Computed values

[SCAN] niobium phosphide (NbP) (P-6m2), -2.25% biaxial strain in the (10-10) plane, other dimensions held: near-Fermi-level density of states (DOS, window half-width ≈ 0.2 eV) = 0.263 states/eV per atom, average Fermi velocity = 3.507 10⁵ m/s, elastic strain energy = 26.79 meV per atom, average in-plane stress (σ_xx + σ_yy)/2 (tensile > 0) = -12.25 GPa
[rev-vdW-DF2] Ge8S2Se5Te (Pm), -2% uniaxial strain along [100]: largest Te–ligand distance in the first coordination shell = 2.789 Å, ⟨ε_⊥⟩ = 0.666 %
[PBE] MoVC2 (Pmma): length of lattice vector a = 5.524 Å, lattice constant b = 2.885 Å, c = 5.002 Å, mass per unit volume = 7.120 g/cc, average nearest-neighbor distance ⟨d_NN⟩ = 2.147 Å, minimum distance from V to its nearest neighbors = 2.127 Å
[rev-vdW-DF2] MoTiTe4 (P-3m1), -3% biaxial strain in the (0001) plane: (0001) out-of-plane strain = 2.689 %
[PBE] Ni2CrHo2Si5 (Ibam): length of lattice vector a = 9.681 Å, lattice constant b = 11.34 Å, c = 5.515 Å
[MS2] Al4PAs2Sb (Pm): calculated energy band gap = 1.30 eV
[r²SCAN+D3(BJ)] 1T-hafnium diselenide: effective mass of electrons = 0.49 m_0
[PET-MAD-S 1.6 (machine-learned potential)] AlIn2As3 (P3m1), -1% uniaxial strain along [1-100]: volume = 26.4 Å^3/atom
[PBE] HgBaTe2 (R-3m), on the lattice of PbHgTe2: calculated energy band gap = 0.44 eV
[GFN1-xTB (tight binding)] cooperite (platinum(II) sulfide), -1.5% biaxial strain in the (100) plane (remark: without LO-TO splitting): highest-frequency Γ mode without LO–TO splitting = 383 cm⁻¹
[PBE] MgGd2Ge2 (P4/mbm): magnetic moment = 2.83 μB/atom
[LDA] Al2SeS (P63mc): volume = 22.4 Å^3/atom
[rigid-ion Morse (force field)] SnMg4SiO8 (P3m1), +0.5% uniaxial strain along [0001]: volume = 11.7 Å^3/atom
[PBEsol] LaYAl2O6 (I-42m), at 4.5 GPa: relative change in volume ΔV/V_0 = -2.073 %
[PBEsol] Zn3CaO4 (I-42m), -0.5% uniaxial strain along [100]: volume = 13.0 Å^3/atom
[PBEsol] B3PAs2 (Imm2), +1.6% biaxial strain in the (100) plane (remark: without LO-TO splitting): highest-frequency Γ mode without LO–TO splitting = 742 cm⁻¹
[PBEsol] CoCuAg2 (P4/mmm): mass per unit volume = 10.13 g/cc, average nearest-neighbor distance ⟨d_NN⟩ = 2.689 Å, length of lattice vector a = 2.689 Å, c = 7.669 Å, mean distance between the silver site and the 14 closest atoms = 2.854 Å
[LDA] hafnium disulfide (HfS2), ultrathin sheet: electron affinity (EA) = 5.40 eV
[LDA] NiCoFe2 (Cm): magnetic moment = 1.83 μB/atom
[SevenNet-l3i5 (machine-learned potential)] OsSbS (P21/c), +1.5% uniaxial strain along [100]: elastic strain energy = 1.461 meV per atom, stress along the uniaxial loading direction (positive for tension) = 1.651 GPa
[GW (G0W0 from PBE)] Hf2SnPtS8 (P2/m), -2.4% uniaxial strain along [100]: calculated minimum direct energy gap = 1.490 eV
[HSEsol] NbRuBa2O6 (P4/mmm), at 7.5 GPa: magnetic moment = 0.11 μB/atom
[rVV10] SnGeBi4Se8 (C2/m): volume = 28.9 Å^3/atom
[PBEsol+D3(BJ)] GaInSSe, ultrathin sheet, +2% uniaxial strain along a shortest lattice vector: calculated energy band gap = 1.33 eV
[PBE] Hg2Pt2O7 (Fd-3m), on the lattice of Ru2Hg2O7 (remark: doubtful: the average over energy may be far from the value at the Fermi level itself, and can even change the other way): near-Fermi-level density of states (DOS, window half-width ≈ 0.4 eV) = 0.492 states/eV per atom
[PBEsol] zinc sulfide (ZnS) (P63/mmc): heat of formation = -0.54 eV atom⁻¹; vs lab value: ZnS (phase not stated): formation enthalpy -48.5 kcal/mol (298 K)
[LDA] gallium nitride (GaN) (Fmm2): minimum optical phonon frequency ω_min at the Γ point (imaginary modes negative) = -117.8 cm⁻¹
[PBEsol] NbTiSr2O6 (P4/mmm): near-Fermi-level density of states (DOS, window half-width ≈ 0.2 eV) = 0.196 states/eV per atom, Voigt–Reuss–Hill shear modulus = 105.9 GPa, VRH Young's modulus = 266.9 GPa, elastic tensor component C11 = 374.4 GPa, elastic tensor component C12 = 93.93 GPa, elastic tensor component C13 = 92.47 GPa
[rev-vdW-DF2] Sc2GeSb2Se7 (P-3m1), +1.5% biaxial strain in the (0001) plane: volume = 25.8 Å^3/atom
[B3PW91] Al4Te2SeS (P3m1), -1.5% biaxial strain in the (0001) plane: calculated minimum direct energy gap = 2.536 eV
[PBE] AuSn2 (Fm-3m): volume = 26.1 Å^3/atom; vs lab value: AuSn2 (Pbca): volume 23.72 Å³/atom (diffraction)
[PW91] FeScCl6, ultrathin sheet: magnetic moment = 0.62 μB/atom